Computed values

## HfZrCN (R3m), -3.6% biaxial strain in the (10-10) plane
CHGNet 0.3.0 (machine-learned potential) results
volume: 12.0 Å³/atom

## trigonal ordered Ga₀.₅Al₀.₅N (P3m1)
SevenNet-0 (machine-learned potential) results
volume: 11.2 Å³/atom

## orthorhombic Sn₂PbSi₅ (tin lead silicide) (Cmm2)
GFN1-xTB (tight binding) results
volume: 25.6 Å³/atom

## tetragonal C1 N1 Nb1 Ta1 (P4/mmm)
DFT (r2SCAN) results
volume: 10.9 Å³/atom

## Li12WMoN8 (P-4m2)
DFT-PBEsol results
volume: 9.7 Å³/atom

## WMoO5 (Amm2)
DFT-PBEsol results
volume: 13.1 Å³/atom

## rutile-type IrO₂, ε_biax = +0.5% in the (110) plane
MACE-MPA-0 (machine-learned potential) results
volume: 11.2 Å³/atom
expt.: unstrained IrO2 (P42/mnm): volume = 10.68 Å³/atom (diffraction)

## TiO₂(B) (C2/m)
rigid-ion Morse (force field) results
remark: doubtful: it relaxed to a cell whose proportions differ from the given one's by over 8%
volume: 12.3 Å³/atom
expt.: TiO2 (P42/mnm): volume = 10.40 Å³/atom (diffraction)

## tetragonal intermetallic Fe₄CoNi₃ (P4mm), ε_biax = -1.2% in the (100) plane
MEAM (force field) results
volume: 11.3 Å³/atom

## monoclinic Nb1 S7 Se1 W3 (Pm), +2% axial strain in the [100] direction
GFN1-xTB (tight binding) results
volume: 17.3 Å³/atom

## monoclinic F3 La4 N3 (P2/m), ε_biax = -1.5% in the (001) plane
DFT (r2SCAN) results
volume: 17.5 Å³/atom

## monoclinic Ge1 O8 Si2 Zr1 (C2/m), ε_biax = +1.6% in the (001) plane
DFT-PBEsol results
volume: 9.6 Å³/atom